First-principles data

compound & space group & system & method & remark & calculated band gap [eV] & lab value \\
\hline
cadmium metaborate & #66 & - & B3LYP & - & 4.85 & - \\
Ta$_{3}$MoW$_{4}$ & #123 & - & LDA & - & 0.00 & - \\
scandium disilicate & #14 & at the lattice parameters of Y$_{2}$Si$_{2}$O$_{7}$ & HSE & - & 6.04 & - \\
ScBa$_{2}$TaO$_{6}$ & #38 & at the lattice parameters of ScPb$_{2}$TaO$_{6}$ & r²SCAN & doubtful: two programs disagree under PBEsol & 2.01 & unstrained ScBa2TaO6 (Fm-3m): band gap = 4.66 eV (powder, diffuse reflectance) \\
CuSn$_{4}$ & #68 & - & HISS & - & 0.00 & - \\
Au2Zn & Cmc21 & on the lattice of Au2Al & HISS & - & 0.00 & - \\
Ba$_{2}$Ag$_{2}$S$_{2}$Se & #12 & - & vdW-DF3-opt2 & - & 0.97 & - \\
Li2MgSnSe4 & P2/m & - & HSE & - & 0.58 & Li2MgSnSe4 (orthorhombic diamond-like, Pmn21): band gap = 2.62 eV (powder, 300 K, UV-vis-NIR diffuse reflectance) \\
Zn$_{5}$S$_{2}$Te$_{3}$ & #44 & - & r2SCANh & - & 1.88 & - \\
ScMgLa2 & Pmm2 & - & HSE & - & 0.00 & - \\
Ruddlesden–Popper Sr$_{4}$Ti$_{3}$O$_{10}$ & - & under biaxial strain of -0.8% in the (110) plane & HSE & - & 3.33 & Sr4Ti3O10 (I4/mmm): band gap = 3.39 eV (film, 49.3 nm, in the basal plane, ellipsometry and reflectivity) \\
ε-indium(III) sulfide & - & ε$_{biax}$ = -3% in the (11$\bar{2}$0) plane, all other strains zero & GGA-PBEsol & - & 0.87 & unstrained In2S3 (β, I41/amd): band gap = 2.1 eV (indirect) \\
Cd$_{4}$PbS$_{4}$Se & #160 & - & r2SCAN+SOC & - & 1.24 & - \\
potassium trichloride & #166 & - & DD-r2SCANH & - & 6.18 & - \\
Pd$_{5}$Pt & #65 & - & HSE & - & 0.00 & - \\
Zr$_{2}$AuAg & #139 & at the lattice parameters of Zr$_{2}$AuZn & HSE12 & - & 0.00 & - \\
KMgRhCl$_{6}$ & #149 & at the lattice parameters of RbMgRhCl$_{6}$ & HSE & - & 3.60 & - \\
Zn6SSe5 & P3m1 & - & GGA-PBEsol & - & 1.31 & - \\
GaAl2BP4 & P3m1 & - & r2SCAN50 & - & 3.81 & - \\
tungsten dioxide & #225 & under biaxial strain of +0.5% in the (001) plane & GGA-PBEsol & - & 0.00 & - \\
Ba2SeS2 & Cmc21 & - & GGA-PBEsol & - & 1.56 & - \\
In5N2As2Sb & R3m & - & vdW-DF-cx & - & 0.00 & - \\
LaAuSb & P63mc & - & HSE & - & 0.00 & - \\
HgZn$_{2}$Sn$_{2}$Te$_{5}$ & #44 & - & r²SCAN & - & 0.00 & - \\